PBE+D3 predicts that Na₃Sn₂ClF₆ (space group No. 167) has a calculated Eg^dir of 3.43 eV.
PBE+D3 gives cuprostibite (dicopper antimonide) a formation energy per atom of 0.0 eV/atom. Experiment gives it a formation enthalpy of -2.75 kcal/mol, or -0.0398 eV/atom.
PET-OMATPES (a learned potential that was trained on r2SCAN), at its own relaxed structure and not DFT's gives ScAu2 (space group I4/mmm) a formation energy per atom of -0.9 eV/atom. When it is measured, the formation enthalpy is -250.2 kJ/mol (high-temperature direct synthesis calorimetry).
RPBE predicts that potassium trihydrogen selenite (KH₃Se₂O₆) (space group No. 60) has a lattice parameter a of 17.577 angstrom, a lattice parameter b of 6.917 angstrom and a unit-cell parameter c of 6.907 angstrom.
SCAN gives Li2In2SiSe6 (space group Cc) a lattice parameter a of 12.739 angstrom, a lattice parameter b of 7.429 angstrom, a unit-cell parameter c of 12.681 angstrom and an angle between the a and c axes of 109.75 °. Experiment gives Li2In2SiSe6 (Cc) a = 12.621, b = 7.379, c = 12.58 Å (single crystal, 296 K, single-crystal diffraction, on the paper's own axes).
B3LYP predicts that K₃GdF₆ (space group No. 14) has a calculated Eg^dir of 8.32 eV.
HSEsol predicts that Tl3CuNb2Se12 (space group P21/c) has a calculated Eg^dir of 1.64 eV.
DFT-HSE06 predicts that zinc-blende gallium(III) arsenide (space group No. 216) has a bulk elastic modulus of 72 GPa. Experiment gives GaAs (F-43m) a bulk modulus of 75.5 GPa (300 K, adiabatic).
r2SCAN+D3 predicts that FeB-type manganese monoboride has a formation energy per atom of -0.5 eV/atom. As measured, it has a formation enthalpy of -75.3 kJ/mol (298 K).
vdW-DF3-opt2 predicts that spinel cobalt chromite (space group No. 227) has a Co spin moment of 2.19 Bohr magnetons and a Cr spin moment of 2.28 Bohr magnetons.
rVV10 gives cubic Laves phase ScIr₂ a formation energy per atom of -0.7 eV/atom. Experiment gives ScIr2 (Fd-3m) a formation enthalpy of -198.9 kJ/mol (powder, direct synthesis calorimetry).
rev-vdW-DF2 gives hexavanadium tridecaoxide (V₆O₁₃) (space group No. 12) a formation energy per atom of -2.5 eV/atom. In the lab, it shows a formation enthalpy of -4456 kJ/mol (298 K).
r2SCAN+D3 gives ordered In₀.₅Al₀.₅P (space group No. 122) an atomic volume of 23 A^3/atom.
r2SCAN+D4 predicts that spinel tricobalt tetroxide has an atomic volume of 9 A^3/atom. As measured, it has a volume of 9.43 Å³/atom (301 K, diffraction).
HSE06+D3 predicts that RbPSe6 (space group Pca21) has a calculated Eg^dir of 2.76 eV.
DFT-PBE predicts that potassium fluoride (KF) (space group No. 225) (remark: of the electrons alone, at long wavelengths) has an index of refraction of 1.40 and a n_max − n_min of 0.000. Measurements on it find a refractive index of 1.363 (cubic, at 589 nm, 298 K).
BEEF-vdW predicts that antimony arsenide (SbAs) (space group No. 160) has a lattice parameter a of 4.089 angstrom and a unit-cell parameter c of 12.129 angstrom. Experiment gives it a = 4.066, c = 10.889 Å (single crystal, 295 K, single-crystal X-ray diffraction).
LC-ωPBE predicts that scheelite-type barium tungstate (with r2SCAN cell and atomic positions) has a calculated Eg^dir of 12.05 eV.
DFT-r2SCAN predicts that LiCaAlF6 (space group P-31c) has a formation energy per atom of -3.9 eV/atom.
r2SCAN+D4 gives GdRh₂Si₂ (space group No. 139) a sound velocity, longitudinal of 5.97 km/s, a vT of 3.47 km/s and a Debye temp. of 450 K.
SCAN predicts that tetragonal CsAuI3 perovskite (space group I4/mmm) has an atomic volume of 42 A^3/atom. Experimentally, CsAuI3 (I4/mmm) has a volume of 41.49 Å³/atom (297 K, diffraction).
G0W0 from PBE predicts that antifluorite Na2Se (space group Fm-3m) (on the r2SCAN+rVV10 structure) has a calculated Eg^dir of 3.84 eV.
revPBE gives carbon (C) (space group No. 227) an atomic volume of 6 A^3/atom. When it is measured, the volume is 5.67 Å³/atom (323 K, diffraction).
r2SCAN+D3 predicts that hexagonal magnesium diboride (remark: without LO-TO splitting) has a highest-frequency Γ mode without LO–TO splitting of 716 1/cm.